AM05 gives Ta3NbN2 [P3m1] a density of states within about 0.2 eV of the Fermi level of 0.387 states/eV per atom.
SevenNet-l3i5 (machine-learned potential) predicts that IrRhZnAl [F-43m] (remark: without LO-TO splitting) has a highest zone-center phonon frequency of 266 cm-1.
PBEsol gives RbO3 [P21] a volume of 17.2 Å³/atom.
PBEsol gives Ga3AlN2Sb2 [Cmm2] (on the lattice of Ga3AlN2As2) a calculated band gap of 0.00 eV.
PBEsol predicts that Al8PAs7 [R3m] has an elastic constant C13 of 38.95 GPa, an elastic constant C33 of 143.9 GPa, an elastic constant C44 of 35.51 GPa, a Poisson's ratio (Hill average) of 0.269, a Vickers hardness (empirical estimate) of 6.081 GPa and a longitudinal speed of sound in a polycrystal of 5.993 km/s.
When unstrained AlAs (F-43m) is measured, the volume is 22.67 Å³/atom (diffraction). PET-OMat-S (machine-learned potential) predicts that AlAs (-1.5% biaxial strain in the (001) plane) has a volume of 23.2 Å³/atom.
Experimentally, Cu3Al (phase not stated) has a formation enthalpy of -16.8 kcal/mol (298 K). r2SCAN+rVV10 predicts that Cu3Al [I4/mmm] has a formation energy of -0.19 eV/atom.
PET-MAD-S 1.6 (machine-learned potential) gives Zr6MoSn [Pm-3] a shear modulus (Hill average) of 43.04 GPa, a Young's modulus (Hill average) of 112.8 GPa, an elastic constant C11 of 160.6 GPa, an elastic constant C12 of 68.55 GPa, an elastic constant C44 of 41.17 GPa and a Poisson's ratio (Hill average) of 0.310.